Simulation summary

Within r2SCAN+rVV10, KBiPtHfO6 (space group R3) is found to have a mean atomic volume of 13.1 Å^3/atom.

orthorhombic CsTlTiO3 (space group Cmcm, #63) was studied in HSEsol, where its mean atomic volume equals 19.6 Å^3/atom.

Within r²SCAN, α-cristobalite AlPO4 is found to have a mean atomic volume of 14.7 Å^3/atom. Experimentally, AlPO4 (P3221) has a volume of 12.88 Å³/atom (298 K, diffraction).

rhombohedral NaMoO2 (space group R-3m, #166) was studied in r2SCAN+rVV10, where its mean atomic volume equals 10.4 Å^3/atom.

Within r2SCAN+rVV10, monoclinic Na2FeF4 (space group Cm, #8) is found to have a mean atomic volume of 13.1 Å^3/atom.

rhombohedral SrSi(BO3)2 (space group R-3, #148) was studied in GGA-PBE, where its mean atomic volume equals 10.5 Å^3/atom.

α-PbO2-type TiO2 was studied in GGA-PBE, where its mean atomic volume equals 10.5 Å^3/atom. Experiment gives TiO2 (P42/mnm) a volume of 10.41 Å³/atom (diffraction).

monoclinic Bi3IrI2 (space group C2/m, #12) was studied in r2SCAN+rVV10, where its mean atomic volume equals 32.4 Å^3/atom.

rhombohedral FeCrO3 (space group R-3, #148) was studied in r²SCAN, where its mean atomic volume equals 9.8 Å^3/atom.

triclinic Li2B2H7(BH4) (space group P1, #1) was studied in GGA-PBE, where its mean atomic volume equals 8.8 Å^3/atom.

trigonal Bi2TeSe2 (space group P-3m1, #164) was studied in r2SCAN+rVV10, where its mean atomic volume equals 31.6 Å^3/atom. As measured, Bi2TeSe2 (R-3m) has a volume of 29.43 Å³/atom (diffraction).

trigonal Cu3FeS4 (space group P3m1, #156) was studied in GGA-PBE, where its mean atomic volume equals 17.3 Å^3/atom.

monoclinic Li3OsO4 (space group P2/c, #13) was studied in r²SCAN, where its mean atomic volume equals 9.0 Å^3/atom.

orthorhombic RbGaH2 (space group Cmcm, #63) was studied in r²SCAN, where its mean atomic volume equals 20.0 Å^3/atom. Measurements on RbGaH2 (Pnma) find a volume of 19.94 Å³/atom (298 K, diffraction).

Within r²SCAN, hexagonal NaCuMnTe2 (space group P-6m2, #187) is found to have a mean atomic volume of 25.9 Å^3/atom.

Within r²SCAN, Cs2KSrF6 (space group Fm-3m) is found to have a mean atomic volume of 22.5 Å^3/atom.